According to PBEsol, cubic MnPt in Pm-3m (remark: not the ground state) has an atomic volume of 14.6 Å³/atom. Experiment gives MnPt (P4/mmm) a volume of 14.66 Å³/atom (diffraction).
At the PBE+D3(BJ) level, monoclinic ordered Hf0.5Zr0.5Cl4 in P2 (remark: without LO-TO splitting) shows a highest optical phonon frequency at Γ of 392 1/cm.
At the MEAM (force field) level, Fe2Ni5 in C2/m shows a bulk modulus B0 of 180 GPa.
At the PBE+D3 level, orthorhombic Na2ZnSiO4 in C2221 shows an average electron effective mass of 0.41 m_0.
At the vdW-DF-cx level, monoclinic LiZr2S4 in C2/m shows a DOS within ~0.2 eV of EF of 0.349 states/eV per atom.
According to r²SCAN, tetragonal HfGeO4 in P-4m2 has a computed E_gap of 1.51 eV.
According to MS2, half-Heusler MgAuSn in F-43m has an atomic volume of 22.0 Å³/atom. In experiments on MgAuSn (F-43m), the volume is 21.95 Å³/atom (diffraction).
At the MACE-MPA-0 (machine-learned potential) level, monoclinic CoNiAl2 in P2/m shows a formation energy from the elements of -0.33 eV atom⁻¹.
At the PBEsol level, orthorhombic ordered Ga0.75Al0.25As in Pmm2 (+1% biaxial strain parallel to (100)) shows an average electron effective mass of 0.04 m_0.
According to LDA, tetragonal CuGaF2Cl2 in P4mm has an atomic volume of 17.4 Å³/atom.
At the MS2 level, tetragonal Ta2Ag in I4/mcm (constrained to the Ta2Ni lattice) shows a DOS within ~0.2 eV of EF of 0.612 states/eV per atom.
At the LDA level, BaCaHfTiO6 in I-4 (-1.5% biaxial strain in the (001) plane) shows an a of 5.469 Å, a c of 8.119 Å, a density ρ of 6.834 g/cc, an average nearest-neighbor distance ⟨dNN⟩ of 2.076 Å, a shortest Ti–neighbor distance in the first coordination shell of 1.929 Å and a longest Ti–neighbour distance in the first coordination sphere of 1.990 Å.